Simulation summary

r2SCAN+D3(BJ) predicts that SO2 (P2_1) (remark: doubtful) has a length of lattice vector a of 3.956 Å. r2SCAN gives PbSrTi2O6 (P4/mmm) (at 4 gigapascals) a length of lattice vector a of 3.899 Å, a length of lattice vector c of 7.805 Å, a density of 6.808 g cm⁻³, a ⟨dNN⟩ of 2.107 Å, a d_min(O–first shell) of 1.939 Å and a largest O–ligand distance in the first coordination shell of 1.963 Å. HSE06 predicts that ZnSnAsP (I212121) (+2.4% uniaxial strain along [100]) has a length of lattice vector a of 5.892 Å, a unit-cell parameter b of 5.734 Å, a length of lattice vector c of 11.48 Å, a density of 4.968 g cm⁻³, a ⟨dNN⟩ of 2.462 Å and a d_min(P–first shell) of 2.413 Å. r2SCAN predicts that Ga3AlN3P (R3m) has a length of lattice vector a of 6.663 Å, a length of lattice vector c of 8.232 Å, a density of 4.866 g cm⁻³ and a ⟨dNN⟩ of 1.998 Å. r2SCAN predicts that Ni3AgSb2Bi (Cm) (uniaxial strain ∥ [001]: +1.5%) has a length of lattice vector a of 12.44 Å, a unit-cell parameter b of 4.085 Å, a length of lattice vector c of 5.117 Å, a density of 9.558 g cm⁻³, a ⟨dNN⟩ of 2.557 Å and a d_min(Ag–first shell) of 2.678 Å. r2SCAN predicts that WPd7 (I4/mmm) (at 6 gigapascals) has a length of lattice vector a of 3.897 Å, a length of lattice vector c of 15.35 Å, a density of 13.23 g cm⁻³, a ⟨dNN⟩ of 2.703 Å, a d_min(Pd–first shell) of 2.685 Å and a largest Pd–ligand distance in the first coordination shell of 2.807 Å. r2SCAN predicts that Ba2IrNiZn6 (R-3m) (uniaxial strain ∥ [1-100]: -2%) has a length of lattice vector a of 6.583 Å, a length of lattice vector c of 16.93 Å, a density of 7.107 g cm⁻³, a ⟨dNN⟩ of 2.563 Å, a d_min(Ni–first shell) of 2.354 Å and a largest Ni–ligand distance in the first coordination shell of 2.359 Å. PBEsol gives Co2Pt2Cu3 (R3m) a length of lattice vector a of 2.627 Å, a length of lattice vector c of 43.78 Å, a density of 13.30 g cm⁻³ and a ⟨dNN⟩ of 2.547 Å. r2SCAN predicts that Ga6AsP5 (C222) (+0.8% uniaxial strain along [010]) has a length of lattice vector a of 5.472 Å, a unit-cell parameter b of 16.58 Å, a length of lattice vector c of 5.473 Å, a density of 4.336 g cm⁻³, a ⟨dNN⟩ of 2.370 Å and a d_min(Ga–first shell) of 2.363 Å. As measured, unstrained CuInTe2 (I-42d) has a = 6.179, c = 12.36 Å. As measured, unstrained CuInTe2 (chalcopyrite, I-42d) has a density of 6.1 g/cm³. HSE06 gives chalcopyrite CuInTe2 (uniaxial strain ∥ [001]: -1.5%) a length of lattice vector a of 6.280 Å, a length of lattice vector c of 12.35 Å, a density of 5.915 g cm⁻³, a ⟨dNN⟩ of 2.657 Å, a d_min(In–first shell) of 2.809 Å and a largest In–ligand distance in the first coordination shell of 2.809 Å. r2SCAN predicts that HfTa4W5 (P4/mmm) has a length of lattice vector a of 3.240 Å, a length of lattice vector c of 16.32 Å, a density of 17.66 g cm⁻³, a ⟨dNN⟩ of 2.799 Å, a d_min(W–first shell) of 2.775 Å and a largest W–ligand distance in the first coordination shell of 3.506 Å. r2SCAN predicts that Zr6N (P-31m) (uniaxial strain ∥ [11-20]: -0.5%) has a length of lattice vector a of 5.684 Å, a length of lattice vector c of 5.188 Å, a density of 6.443 g cm⁻³, a ⟨dNN⟩ of 2.256 Å, a d_min(Zr–first shell) of 2.252 Å and a largest Zr–ligand distance in the first coordination shell of 2.259 Å.